Computed values

ordered Sn0.2Si0.8C (space group Cm), Ge_Si (site 1 of 4), 1 out of 12; r2SCAN; lattice parameter a 10.56 angstrom; b-axis length 3.178 angstrom; cell length c 7.814 angstrom; ⟨dNN⟩ (dopant site, 4-fold coordination) 1.981 angstrom; relative change in mean atomic volume 0.987 %
Heusler FeCo2Ge (space group Fm-3m), Mg_Co, 1 out of 16; r2SCAN (remark: doubtful); spin polarization near the Fermi level -5.58 %
Al1 Ca1 Mg1 Zn2 (space group I-4m2), (100) slab, 10.5-Å-thick slab; r2SCAN; density of electronic states g(E) within roughly 0.2 eV on either side of the Fermi level 0.521 states/eV per atom
Al1 La2 Pt1 (space group R3m), (11-20) slab, 11.3-Å-thick slab; r2SCAN+rVV10; density of electronic states g(E) within roughly 0.2 eV on either side of the Fermi level 0.903 states/eV per atom
Cr2 Fe1 Se4 (space group C2/m), (110) slab, 10.2-Å-thick slab; PBEsol+SOC; vacuum work function 4.80 eV
ordered PdNiSn0.5Ge0.5 (space group P-1); MACE-MPA-0 (machine-learned potential); V/N 15.2 Å3/atom
Te1 Ti1 (space group P4/nmm), neutral N_i, 32-atom supercell; HSEsol; density of electronic states g(E) within roughly 0.4 eV on either side of the Fermi level 0.449 states/eV per atom
B1 H1 O4 Zn2 (space group P2_1), Si_B, 25% Si doping; HSEsol; calculated largest eigenvalue gap in the neighborhood of the Fermi level 2.271 eV; calculated energy of the lowest unoccupied state relative to the highest occupied state 1.789 eV; total spin moment per cell 1 μB; largest on-site spin moment 0.229 μB [lab value: undoped B1 H1 O4 Zn2 (P21): band gap = 5.33 eV (powder, 295 K, diffuse reflectance)]